Computed values

Compound; Space group; Case; Functional; Remark; Result; lab value
Au₂PbGeSe₄; I4̄; -; PBE; doubtful: the gap is so narrow that the bands may be inverted; hole mass (harmonic mean over directions) 0.557 m_e; -
SiSI2; C2/m; -; rev-vdW-DF2; doubtful; "lattice constant a 14.94 Å; lattice constant c 11.09 Å"; -
W3MoO12; P4mm; at 8 GPa; PBEsol; doubtful; hole mass (harmonic mean over directions) 1.607 m_e; -
ZrVN₂; P6̄m2; -; PBE; -; "density 6.818 g/cm³; mean distance to the nearest neighbour 2.152 Å; lattice constant a 2.985 Å; lattice constant c 5.373 Å; mean distance from the V site to its 6 nearest neighbours 2.117 Å"; -
Te; Pm3̄m; at 1.5 GPa; PBEsol; -; density of states within about 0.2 eV of the Fermi level 0.559 states/eV per atom; -
ZrSnSSe₃; P3m1; -; PBE+D3(BJ); -; "lattice constant a 3.759 Å; lattice constant c 11.98 Å; density 5.424 g/cm³; mean distance to the nearest neighbour 2.661 Å; shortest distance from Se to its first shell of neighbours 2.707 Å; longest distance from Se to its first shell of neighbours 2.709 Å"; -
La₄Y₂O₉; R3; -0.5% (0001) biaxial strain; MACE-MPA-0 (machine-learned potential); -; "energy relative to the unstrained cell 0.560 meV/atom; mean in-plane stress, positive in tension -1.153 GPa"; -
HfGeO4; P-4m2; -; PBE; doubtful; hole mass (harmonic mean over directions) 1.651 m_e; -
La₄Hf₃O₁₂; R3̄; -; HSE06; -; calculated band gap 5.6 eV; -
Mg₆SeTe₅; Cm; -; r²SCAN; -; calculated band gap 3.0 eV; -
InAlN2; Pmc21; -; PET-OMat-S (machine-learned potential); -; volume 13 Å³ per atom; -
cubic Laves phase ScIr₂; -; +0.8% (110) biaxial strain; PW91; -; density of states within about 0.2 eV of the Fermi level 0.668 states/eV per atom; -
CaPbF₄; R3̄m; -; PBE; -; electron effective mass 0.60 electron masses; -
ZnTe; F-43m; -; PBE; -; volume 29 Å³ per atom; volume = 28.22 Å³/atom (diffraction)
La2Co2Pt4P3; I41/amd; -; PBE; -; volume 17 Å³ per atom; -
ScAl₂As₃; P6̄m2; -; PBEsol; -; density of states within about 0.2 eV of the Fermi level 0.236 states/eV per atom; -
ordered AlP₀.₂₅As₀.₅Sb₀.₂₅; Pmm2; +3% biaxial strain in (001), no Poisson relaxation; r²SCAN; doubtful; hole mass (harmonic mean over directions) 0.384 m_e; -
CsCrS₂; R3̄m; -; PBE; -; volume 23 Å³ per atom; -
SrCaHf2O6; P4/mmm; -; SevenNet-0+D3(BJ) (machine-learned potential); -; volume 14 Å³ per atom; -
In₅Sb₄Bi; R3m; +1.6% (0001) biaxial strain; PET-OMat-S+D3(BJ) (machine-learned potential); -; "energy relative to the unstrained cell 4.688 meV/atom; mean in-plane stress, positive in tension 1.249 GPa"; -
Sc3LuN; Pm-3m; -; PBEsol; without LO-TO splitting; highest zone-center phonon 332 cm⁻¹; -
RuIrNiCu; Pmm2; -; PET-OMat-S (machine-learned potential); -; volume 13 Å³ per atom; -
LaH₂F; P6/mmm; -0.8% [112̄0] uniaxial strain; SevenNet-0 (machine-learned potential); -; volume 18 Å³ per atom; -
ordered PbTe₀.₅S₀.₅; R3̄m; -; LDA; -; bulk modulus 56 GPa; -